[HSE06] Mg₂Cd₂Te₃Se (Cm): calculated least direct gap = 2.10 eV
[HSE06] LiCaP3O9 (P-1): calculated least direct gap = 7.85 eV
[HSE06] MgCdZn2Se4 (I-4): calculated least direct gap = 2.42 eV
[r2SCAN+rVV10] AlS (R3m): calculated least direct gap = 2.84 eV
[HSE06] HgBeSe₂ (I-42d): calculated least direct gap = 1.90 eV
[HSE06] LiTaO₂ (P6₃/mmc): calculated least direct gap = 2.71 eV
[HSE06] stannite-type Cu₂CdSnSe₄: calculated least direct gap = 0.61 eV, calculated band gap with spin-orbit coupling = 0.54 eV [experimental value: band gap 0.96 eV (tetragonal)]
[HSE06] Rb2AsS3 (C2/m): calculated least direct gap = 2.95 eV, calculated band gap with spin-orbit coupling = 2.90 eV
[HSE06] CuCdAlTe₃ (Cm): calculated least direct gap = 1.52 eV
[HSE06] AgMnF₆ (P-1): calculated least direct gap = 2.46 eV, density = 4.22 g/cm³, energy above competing phases = -54 meV/atom
[HSE06] Cu2GeTeSe2 (Imm2): calculated least direct gap = 0.57 eV
[HSE06] Ba₃Y₄O₉ (R32): calculated least direct gap = 4.82 eV [experimental value: Ba3Y4O9 (R3): band gap 5.59 eV (powder, diffuse reflectance)]